Simulation summary

- Ni2P2Sm [Fmmm, no. 69], +1% biaxial strain in the (001) plane: MS0 (remark: doubtful: the run may have ended in a false, metastable or unconverged electronic or spin state) computed VBM–CBM gap 0.00 eV
- Co3Mo [Pm-3m, no. 221]: PET-OMat-S (machine-learned potential) enthalpy of formation -0.01 eV per atom; vs experimental value: Co3Mo (P63/mmc): formation enthalpy -21.2 kJ/mol (298 K, solid-electrolyte emf data)
- inverse Heusler GaMn2Ni [F-43m, no. 216]: DFT-PBEsol (remark: doubtful) enthalpy of formation -0.16 eV per atom
- AuGaMgSr [R3m, no. 160]: DFT-PBEsol atomic volume 24.9 Å³/atom
- BaIn4Ge2Si [P4/mmm]: PBEsol+D3(BJ) computed VBM–CBM gap 0.00 eV
- tetragonal GeO2, +1.8% shear strain between [001] and [100]: DFT (r2SCAN) n∞ (orientational average) 2.003; vs experimental value: unstrained GeO2 (tetragonal, rutile, P42/mnm): refractive index 2.05
- omega-Fe [P6/mmm]: DFT-PBEsol (remark: doubtful) net magnetic moment μ 0.49 μB per atom; vs experimental value: Fe (Im-3m): saturation moment per atom 2.22 μB (ground state)
- Co2Ta3W [Fmm2, no. 42]: hybrid DFT (HSE06) Debye temperature from elastic wave velocities 345.3 K